{"formula": "CsK2CdF5", "sg": "Immm", "case": "neutral F vacancy (next to 2 Cd), 36-atom cell", "xc": "hybrid DFT (HSE06)", "calculated widest gap near the Fermi level [eV]": 3.906, "calculated gap between filled and empty levels [eV]": 1.349, "net spin moment of the cell [μB]": 1, "largest spin moment on one atom [μB]": 0.062}
{"formula": "Ga7CuTe9", "sg": "No. 1", "case": "widely separated impurity pair", "xc": "hybrid DFT (HSE06)", "calculated widest gap near the Fermi level [eV]": 1.187, "calculated gap between filled and empty levels [eV]": 1.187}
{"formula": "Zn2BiVO6", "sg": "No. 2", "case": "Cd incorporated on the Bi sublattice, 1 in every 4 substituted", "xc": "HISS", "remark": "doubtful", "calculated widest gap near the Fermi level [eV]": 3.029, "experimental value": "undoped Zn2BiVO6 (P-1): band gap = 2.4 eV (powder, diffuse reflectance)"}
{"formula": "CdHg2Zn3Te6", "sg": "No. 8", "case": "neutral Hg interstitial, supercell of 36 atoms", "xc": "r²SCANh", "calculated widest gap near the Fermi level [eV]": 0.942, "calculated gap between filled and empty levels [eV]": 0.942}
{"formula": "Cs3As2Cl9", "sg": "No. 164", "case": "Ba incorporated on the Cs sublattice (site 2 of 2), 1 in every 6 substituted", "xc": "DD-RSH-CAM", "calculated widest gap near the Fermi level [eV]": 3.281, "calculated gap between filled and empty levels [eV]": 3.281, "net spin moment of the cell [μB]": 1, "largest spin moment on one atom [μB]": 0.421}
{"formula": "ordered Sc0.2In0.4Al0.4N", "sg": "No. 44", "case": "Cd incorporated on the Al sublattice, 1 in every 10 substituted", "xc": "hybrid DFT (HSE06)", "calculated widest gap near the Fermi level [eV]": 1.370, "calculated gap between filled and empty levels [eV]": 1.225, "net spin moment of the cell [μB]": 1, "largest spin moment on one atom [μB]": 0.583}
{"formula": "La2Ni2O5", "sg": "No. 15", "case": "Au incorporated on the Ni sublattice (6-fold site), 1 in every 8 substituted", "xc": "DFT (r2SCAN)", "remark": "doubtful", "calculated widest gap near the Fermi level [eV]": 0.528, "calculated gap between filled and empty levels [eV]": 0.528}
{"formula": "Ga3Al3P2As4", "sg": "Pmm2", "case": "Si substituting for As (next to 1 Al and 3 Ga), 12.5% Si", "xc": "DFT (LDA)", "calculated widest gap near the Fermi level [eV]": 0.835, "calculated gap between filled and empty levels [eV]": 0.000}
{"formula": "ordered PtS0.75Se1.25", "case": "two-dimensional structure", "xc": "HSE12s", "calculated widest gap near the Fermi level [eV]": 2.091, "calculated gap between filled and empty levels [eV]": 2.091}
{"formula": "ZnN4H8Cl2", "sg": "C2/m", "case": "S substituting for Cl, 1 in 6", "xc": "DFT-PBEsol", "calculated widest gap near the Fermi level [eV]": 3.807, "calculated gap between filled and empty levels [eV]": 0.032}
{"formula": "CaBi2SnO6", "sg": "No. 146", "xc": "GW (G0W0@r²SCAN)", "calculated widest gap near the Fermi level [eV]": 4.303, "calculated gap between filled and empty levels [eV]": 4.303}
{"formula": "SrAuSbTe3", "sg": "No. 11", "case": "Ge incorporated on the Sb sublattice, 1 in every 4 substituted", "xc": "hybrid DFT (HSE06)", "calculated widest gap near the Fermi level [eV]": 0.898, "calculated gap between filled and empty levels [eV]": 0.000}
{"formula": "AlVO4", "sg": "No. 12", "case": "Sn incorporated on the vanadium sublattice, 1 in every 6 substituted", "xc": "hybrid DFT (HSE06)", "remark": "doubtful", "calculated widest gap near the Fermi level [eV]": 2.166}
{"formula": "Hf2CN4", "sg": "P-3m1", "case": "Zr substituting for Hf, 1 in 8", "xc": "DFT-PBEsol", "calculated widest gap near the Fermi level [eV]": 2.382, "calculated gap between filled and empty levels [eV]": 2.382}
{"formula": "Tl2MoO4", "sg": "C2", "xc": "hybrid DFT (HSE06)", "calculated widest gap near the Fermi level [eV]": 4.480, "calculated gap between filled and empty levels [eV]": 4.480}
{"formula": "A-type Y2O3", "sg": "P-3m1", "case": "Rh substituting for Y, 1 in 12", "xc": "DFT (LDA)", "calculated widest gap near the Fermi level [eV]": 1.776, "calculated gap between filled and empty levels [eV]": 1.776, "experimental value": "undoped Y2O3 (Ia-3): band gap = 5.6 eV (approximate)"}